| compound | symmetry | system | measured | theory | remark | volume [Å³/atom] |
|---|---|---|---|---|---|---|
| WV3O8 | Immm | - | - | r2SCAN | - | 10 |
| MoNiAg2Al6 | #38 | under uniaxial strain of -1% in the [100] direction | - | PET-MAD-S 1.6 (machine-learned potential) | - | 15 |
| CrS | #194 | (0001) plane strained biaxially by +1.2% | unstrained CrS (P63/mmc): volume = 14.81 Å³/atom (diffraction) | MACE-MPA-0 (machine-learned potential) | - | 15 |
| La2Rh4FeBi3 | P-4m2 | - | - | PBEsol | not the ground state | 21 |
| Ba2Se3 | #2 | - | - | PET-OMAD-S (machine-learned potential) | - | 33 |
| RbLiGeF6 | #149 | (11-20) plane strained biaxially by +3% | - | PBEsol+D3 | - | 15 |
| ordered TiTa0.5Nb0.5CoAl5 | #139 | - | - | MACE-MPA-0 (machine-learned potential) | - | 15 |
| Zn3Se2Te | #119 | under uniaxial strain of +2% in the [100] direction | - | PET-MAD-S 1.6 (machine-learned potential) | - | 25 |
| V4ZnAlC2 | #187 | - | - | HISS | - | 11 |
| CuGaTeS | #9 | (001) plane strained biaxially by +1% | - | HSE06 | - | 23 |
| ordered MgHf0.5Zr0.5RhGa | #115 | P-4m2-ordered, unlike-pair fraction 33% | - | PBEsol | - | 17 |
| PtAgCu2Al6 | #156 | - | - | r2SCAN | - | 16 |
| Nb3Pt2 | #139 | - | - | SOGGA | - | 16 |
| Sc4BiTe2Se | I4/mmm | - | - | SOGGA | - | 24 |
| Fe4PtPdNi2 | #65 | - | - | PBEsol | - | 12 |
| ordered In0.75Ga0.25P | #38 | (001) plane strained biaxially by +0.75% | - | PET-OMat-S (machine-learned potential) | - | 25 |
| MnTiVS4 | #8 | - | - | PBEsol | - | 15 |
| C4H5BrClN3 | #2 | (001) plane strained biaxially by +1.5% | unstrained C4H5BrClN3 (P-1): volume = 11.97 Å³/atom (158 K, diffraction) | r2SCAN+rVV10 | - | 12 |
| Cu2ZnGeTe3Se | Cm | P1 order with 50% unlike pairs | - | SevenNet-l3i5 (machine-learned potential) | - | 27 |
| Al5Zn | #51 | - | - | PET-OMat-S (machine-learned potential) | - | 16 |
| GaBN2 | #187 | external pressure of 3 GPa | - | rev-vdW-DF2 | - | 12 |
| ordered Ga0.5Al0.5Se | #140 | - | - | SCAN+rVV10 | - | 23 |
| Zr2SnSiO8 | Imm2 | - | - | rigid-ion Morse (force field) | - | 12 |
| Hf6NO | #148 | - | - | PET-OMat-S (machine-learned potential) | - | 17 |